{"compound": "chalcopyrite AlCuS2", "method": "PBE+D3", "bulk modulus [GPa]": 89, "lab value": "bulk modulus = 94 GPa (chalcopyrite)"}
{"compound": "cubic Bi4Si3O12", "space_group": "I-43d, #220", "method": "optB88-vdW", "bulk modulus [GPa]": 68}
{"compound": "rock-salt NaF", "method": "PBEsol", "bulk modulus [GPa]": 49, "lab value": "bulk modulus = 46.5 GPa (NaCl structure, 298 K, adiabatic)"}
{"compound": "NaNO2", "space_group": "Imm2", "method": "PBE+D3", "bulk modulus [GPa]": 28, "lab value": "bulk modulus = 21.9 GPa (single crystal, diamond-anvil single-crystal XRD)"}
{"compound": "rutile (TiO2)", "method": "BEEF-vdW", "bulk modulus [GPa]": 200, "lab value": "bulk modulus = 222 GPa (rutile, isothermal, K' fixed at 4, high-pressure compression)"}
{"compound": "B1 NaCl", "method": "revPBE+D3", "bulk modulus [GPa]": 26, "lab value": "bulk modulus = 24.9 GPa (halite, 298 K, adiabatic)"}
{"compound": "zircon-type VCeO4", "method": "B3LYP", "bulk modulus [GPa]": 111, "lab value": "bulk modulus = 125 GPa (zircon, powder, 300 K, high-pressure synchrotron XRD)"}
{"compound": "cubic PbF2", "space_group": "Fm-3m, #225", "method": "r2SCAN+rVV10", "bulk modulus [GPa]": 81, "lab value": "bulk modulus = 60.17 GPa (fluorite, 298 K, adiabatic, from single-crystal elastic constants, resonance)"}
{"compound": "stibnite Sb2S3", "method": "vdW-DF3-opt2, Reuss's bound, as under hydrostatic pressure", "bulk modulus [GPa]": 30, "lab value": "bulk modulus = 27.2 GPa (300 K, synchrotron powder XRD)"}
{"compound": "CrLiGe2O6 pyroxene", "method": "vdW-DF2", "bulk modulus [GPa]": 93}
{"compound": "kagome-staircase V2Ni3O8", "method": "vdW-DF3-opt2", "bulk modulus [GPa]": 140, "lab value": "bulk modulus = 139 GPa (orthorhombic, kagome staircase, 298 K, third-order Birch-Murnaghan fit, hydrostatic data to 7.6 GPa, high-pressure powder XRD)"}
{"compound": "calcite (CaCO3)", "method": "PET-OMAD, Reuss's bound at 300 K, on a structure that the potential relaxed and DFT didn't", "bulk modulus [GPa]": 71, "lab value": "bulk modulus = 76.8 GPa (calcite, isotropic polycrystalline average)"}
{"compound": "wurtzite CdS", "space_group": "P63mc, #186", "method": "LDA", "bulk modulus [GPa]": 68, "lab value": "bulk modulus = 62 GPa (wurtzite, 298 K)"}
{"compound": "KI", "space_group": "Fm-3m", "method": "RPBE", "bulk modulus [GPa]": 8, "lab value": "bulk modulus = 11.7 GPa (NaCl structure, 298 K, adiabatic)"}
{"compound": "NbIr", "space_group": "P4/mmm", "method": "RPBE", "bulk modulus [GPa]": 249, "lab value": "bulk modulus = 301 GPa (CuAu type)"}
{"compound": "orthorhombic BaSO4", "space_group": "Pnma, #62", "method": "rVV10", "bulk modulus [GPa]": 61, "lab value": "bulk modulus = 53 GPa (barite, isotropic polycrystalline average)"}